| crystal | space group | method | remark | result | experimental value |
|---|---|---|---|---|---|
| ScCrTeO6 | P-31c | HSE | - | maximum on-site magnetic moment 2.44 Bohr magnetons; volume magnetization μ0M 0.00 T; magnetic energy difference ΔE = E_other − EFM (lowest-energy other order) -5 meV per magnetic atom | - |
| Ti2VMo2 | No. 166 | r²SCAN | the magnetic order is undecided | maximum on-site magnetic moment 0.31 Bohr magnetons; volume magnetization μ0M 0.09 T; absolute value of the spin polarization at EF 0.00 %; magnetic energy difference ΔE = E_other − EFM (lowest-energy other order) -3 meV per magnetic atom | - |
| Ni16Ti7SiO32 | No. 215 | HSE | the magnetic order is undecided | maximum on-site magnetic moment 1.71 Bohr magnetons; volume magnetization μ0M 0.00 T | - |
| La10Pb3Sb3 | No. 189 | r²SCAN+rVV10 | - | maximum on-site magnetic moment 0.42 Bohr magnetons; volume magnetization μ0M 0.13 T; absolute value of the spin polarization at EF 11 %; magnetic energy difference ΔE = E_other − EFM (lowest-energy other order) 16 meV per magnetic atom | - |
| V5Se8 | No. 12 | r²SCAN+rVV10 | - | maximum on-site magnetic moment 2.10 Bohr magnetons; volume magnetization μ0M 0.00 T; absolute value of the spin polarization at EF 0.00 % | - |
| Ca8La8Co7InNb8O48 | No. 1 | r²SCAN+U | - | maximum on-site magnetic moment 2.62 Bohr magnetons; volume magnetization μ0M 0.02 T; magnetic energy difference ΔE = E_other − EFM (lowest-energy other order) -4 meV per magnetic atom | - |
| In8MoAs7S32 | No. 82 | r²SCAN+rVV10 | the magnetic order is undecided | maximum on-site magnetic moment 0.53 Bohr magnetons; volume magnetization μ0M 0.01 T; magnetic energy difference ΔE = E_other − EFM (lowest-energy other order) -1 meV per magnetic atom | - |
| La11V4O26 | P-1 | r²SCAN+U | the magnetic order is undecided | maximum on-site magnetic moment 0.38 Bohr magnetons; volume magnetization μ0M 0.02 T; absolute value of the spin polarization at EF 100 %; magnetic energy difference ΔE = E_other − EFM (lowest-energy other order) 0.0 meV per magnetic atom | - |
| Ca7GeRu16O48 | No. 8 | r²SCAN | - | maximum on-site magnetic moment 1.41 Bohr magnetons; volume magnetization μ0M 0.00 T; magnetic energy difference ΔE = E_other − EFM (lowest-energy other order) -138 meV per magnetic atom | - |
| Sr4Ca11TiO16 | No. 139 | r²SCAN0 | the magnetic order is undecided | maximum on-site magnetic moment 1.41 Bohr magnetons; volume magnetization μ0M 0.00 T | - |
| TiPd2Be | P4/mmm | r²SCAN | the magnetic order is undecided | maximum on-site magnetic moment 0.65 Bohr magnetons; volume magnetization μ0M 0.00 T; absolute value of the spin polarization at EF 0.00 %; magnetic energy difference ΔE = E_other − EFM (lowest-energy other order) -2 meV per magnetic atom | - |
| NaBa3In | No. 63 | r²SCAN+rVV10 | - | maximum on-site magnetic moment 0.17 Bohr magnetons; volume magnetization μ0M 0.00 T; absolute value of the spin polarization at EF 0.00 %; magnetic energy difference ΔE = E_other − EFM (lowest-energy other order) -18 meV per magnetic atom | - |
| Ni(VO)2(PO4)2·4H2O | No. 87 | r²SCAN+U | the magnetic order is undecided | maximum on-site magnetic moment 1.72 Bohr magnetons; volume magnetization μ0M 0.18 T; magnetic energy difference ΔE = E_other − EFM (lowest-energy other order) 0.0 meV per magnetic atom | - |
| Fe6Zn2C | No. 225 | r²SCAN | - | maximum on-site magnetic moment 2.48 Bohr magnetons; volume magnetization μ0M 1.69 T; absolute value of the spin polarization at EF 44 %; magnetic energy difference ΔE = E_other − EFM (lowest-energy other order) 36 meV per magnetic atom | - |
| ZnMn2O6 | No. 162 | r²SCAN+U+rVV10 | - | maximum on-site magnetic moment 2.55 Bohr magnetons; volume magnetization μ0M 0.54 T; absolute value of the spin polarization at EF 100 %; magnetic energy difference ΔE = E_other − EFM (lowest-energy other order) 70.4 meV per magnetic atom | - |
| YTi4Co5 | No. 123 | r²SCAN | the magnetic order is undecided | maximum on-site magnetic moment 1.47 Bohr magnetons; volume magnetization μ0M 0.33 T; absolute value of the spin polarization at EF 62 %; magnetic energy difference ΔE = E_other − EFM (lowest-energy other order) 0.0 meV per magnetic atom | - |
| Ba3Fe3TaSi2O14 | No. 150 | r²SCAN+U | the magnetic order is undecided | maximum on-site magnetic moment 3.81 Bohr magnetons; volume magnetization μ0M 0.17 T; magnetic energy difference ΔE = E_other − EFM (lowest-energy other order) -20 meV per magnetic atom | - |
| EuPd3B | No. 221 | GGA-PBEsol | - | maximum on-site magnetic moment 6.61 Bohr magnetons; volume magnetization μ0M 0.00 T; absolute value of the spin polarization at EF 0.00 %; magnetic energy difference ΔE = E_other − EFM (lowest-energy other order) -10 meV per magnetic atom | - |
| MnPd7P2 | No. 139 | r²SCAN | the magnetic order is undecided | maximum on-site magnetic moment 4.31 Bohr magnetons; volume magnetization μ0M 0.36 T; absolute value of the spin polarization at EF 16 %; magnetic energy difference ΔE = E_other − EFM (lowest-energy other order) 4 meV per magnetic atom | - |
| Bi12Ta3WO28 | No. 1 | r²SCAN | - | maximum on-site magnetic moment 0.34 Bohr magnetons; volume magnetization μ0M 0.00 T; magnetic energy difference ΔE = E_other − EFM (lowest-energy other order) -2 meV per magnetic atom | - |
| Ca2MnGe2O7 | No. 113 | HSE | - | maximum on-site magnetic moment 4.03 Bohr magnetons; volume magnetization μ0M 0.00 T; magnetic energy difference ΔE = E_other − EFM (lowest-energy other order) -3 meV per magnetic atom | - |
| Li4Co3Ti3O7(TeO6)(TeO3) | No. 8 | r²SCAN+U | - | maximum on-site magnetic moment 2.58 Bohr magnetons; volume magnetization μ0M 0.00 T; magnetic energy difference ΔE = E_other − EFM (lowest-energy other order) -9 meV per magnetic atom | - |
| Gd2Ru2In | No. 71 | r²SCAN | the magnetic order is undecided | maximum on-site magnetic moment 7.12 Bohr magnetons; volume magnetization μ0M 1.52 T; absolute value of the spin polarization at EF 16 %; magnetic energy difference ΔE = E_other − EFM (lowest-energy other order) 6 meV per magnetic atom | - |
| Mn3TeO6 | R-3 | r²SCAN | - | maximum on-site magnetic moment 4.12 Bohr magnetons; volume magnetization μ0M 0.00 T; magnetic energy difference ΔE = E_other − EFM (lowest-energy other order) -29 meV per magnetic atom | - |
| Ba3Fe2O6 | No. 14 | r²SCAN | - | maximum on-site magnetic moment 3.46 Bohr magnetons; volume magnetization μ0M 0.00 T; magnetic energy difference ΔE = E_other − EFM (lowest-energy other order) -192 meV per magnetic atom | - |
| LaCrO3 | No. 167 | r²SCAN | - | maximum on-site magnetic moment 2.32 Bohr magnetons; volume magnetization μ0M 0.00 T; magnetic energy difference ΔE = E_other − EFM (lowest-energy other order) -85 meV per magnetic atom | LaCrO3 (Pnma): ordered moment = 2.8 μB (powder, for Cr, neutron diffraction) |
| TiCr3Ge2C2 | No. 156 | GGA-PBEsol | the magnetic order is undecided | maximum on-site magnetic moment 0.43 Bohr magnetons; volume magnetization μ0M 0.00 T; absolute value of the spin polarization at EF 0.00 %; magnetic energy difference ΔE = E_other − EFM (lowest-energy other order) -3 meV per magnetic atom | - |
| ScMnGe | No. 189 | r²SCAN | - | maximum on-site magnetic moment 3.56 Bohr magnetons; volume magnetization μ0M 0.00 T; absolute value of the spin polarization at EF 0.00 %; magnetic energy difference ΔE = E_other − EFM (lowest-energy other order) -52 meV per magnetic atom | - |
| Sc4GeS2 | No. 166 | r²SCAN | - | maximum on-site magnetic moment 0.34 Bohr magnetons; volume magnetization μ0M 0.12 T; absolute value of the spin polarization at EF 1 %; magnetic energy difference ΔE = E_other − EFM (lowest-energy other order) 5 meV per magnetic atom | - |
| delafossite CuCrO2 | - | r²SCAN+U | - | maximum on-site magnetic moment 2.44 Bohr magnetons; volume magnetization μ0M 0.00 T; magnetic energy difference ΔE = E_other − EFM (lowest-energy other order) -7 meV per magnetic atom | ordered moment = 2.8 μB (single crystal, for Cr, 5 K, neutron diffraction) |
| Mg3Cr8SbF48 | P-1 | r²SCAN+U+rVV10 | the magnetic order is undecided | maximum on-site magnetic moment 1.32 Bohr magnetons; volume magnetization μ0M 0.18 T; absolute value of the spin polarization at EF 100 %; magnetic energy difference ΔE = E_other − EFM (lowest-energy other order) 1 meV per magnetic atom | - |
| Bi5Ga2O12 | No. 12 | r²SCAN | the magnetic order is undecided | maximum on-site magnetic moment 0.09 Bohr magnetons; volume magnetization μ0M 0.04 T; absolute value of the spin polarization at EF 70 %; magnetic energy difference ΔE = E_other − EFM (lowest-energy other order) 1 meV per magnetic atom | - |